First-principles data

- LuGaB$_2$O$_6$ (space group #148), +3% biaxial strain parallel to (0001): rSCAN electron effective mass 0.56 m_e
- Al$_5$PAs$_4$ (space group #44): LAK hole mass (harmonic mean over directions) 0.352 m_e
- CuAlF6 (space group P-3), -2.4% biaxial strain in the (0001) plane: DFT-PBEsol (remark: doubtful) strain normal to the (0001) plane 1.374 %
- ZrO2 (space group Pbcn): DFT-HSE06 theoretical band gap 6.0 eV [expt.: ZrO2 (phase not stated): band gap = 5.8 eV]
- Sn$_3$Te$_4$ (space group #12), external pressure of 4.5 GPa: TM volume 29 Å³/atom
- Hf3B4 (space group Immm), at 10 GPa: DFT-r2SCAN longest distance from Hf to its first shell of neighbours 2.703 Å, change in volume -4.103 %
- SeO$_2$ (space group #26), +2% biaxial strain parallel to (010): HSE06+D3 strain normal to the (010) plane -1.088 %
- YGaCO (space group P63mc): DFT-PBEsol refractive index at 193 nm 2.273, extinction coefficient at 193 nm 1.854, long-wavelength refractive index (mean over directions) 2.804, birefringence (extraordinary less ordinary index) -0.360
- Ta4VTi5 (space group P4/mmm): DFT-r2SCAN volume 17 Å³/atom
- Fe3GaN (space group Cmcm): BLYP density of states within about 0.2 eV of the Fermi level 0.893 states/eV per atom, spin polarisation near the Fermi level -47.26 %, largest spin moment on one atom 1.968 μB
- TiNi$_4$Al$_5$ (space group #123): optB88-vdW density of states within about 0.2 eV of the Fermi level 0.494 states/eV per atom
- Ba$_2$MnTeO$_6$ (space group #123): MACE-MPA-0 (machine-learned potential) volume 15 Å³/atom [expt.: Ba2MnTeO6 (Fm-3m): volume = 13.84 Å³/atom (100 K, diffraction)]